Simulation summary

ordered In0.8Ga0.2P0.4As0.6 [Imm2, No. 44], (100) plane strained biaxially by +3% / DFT-PBE / average volume per atom 28.3 Å3/atom
VTiCN [R3m, No. 160] / DFT-PBEsol / average volume per atom 9.1 Å3/atom
CdSn3O4 [P4mm, No. 99] / PBE+D3(BJ) / average volume per atom 17.6 Å3/atom
L21 Ni2CuSn, uniaxially strained by -1.2% along [111] / PET-MAD-S 1.6 (machine-learned potential) / average volume per atom 12.9 Å3/atom; vs lab value: unstrained Ni2CuSn (Fm-3m): volume 13.05 Å³/atom (diffraction)
ordered PdGe0.5Si0.5 [P21, No. 4], (001) plane strained biaxially by +1.2% / DFT-PBEsol / average volume per atom 14.9 Å3/atom
vanadium aluminum carbide MAX phase, external pressure of 3 GPa / DFT-PBEsol / average volume per atom 11.5 Å3/atom
In3PAs2 [P3m1], +2% uniaxial strain along [0001] / GFN1-xTB (tight binding) / average volume per atom 27.7 Å3/atom
TiS2 (titanium disulfide) [P63/mmc, No. 194], uniaxially strained by -1.5% along [0001] / r²SCAN+rVV10 / average volume per atom 19.3 Å3/atom; vs lab value: unstrained TiS2 (C2/m): volume 39.12 Å³/atom (diffraction)
ordered SnS1.5Se0.5 [Cm, No. 8], Cm chemical order, 38% hetero-pairs / r²SCAN+rVV10 / average volume per atom 23.9 Å3/atom
Ag2CuAl [Pmm2] / SevenNet-l3i5 (machine-learned potential) / average volume per atom 15.7 Å3/atom
TiNbRu4 [F-43m, No. 216] / DFT (LDA) / average volume per atom 14.7 Å3/atom
PtCo2NiSi8 [P4/mmm, No. 123], external pressure of 4 GPa / PET-MAD-S 1.6 (machine-learned potential) / average volume per atom 13.1 Å3/atom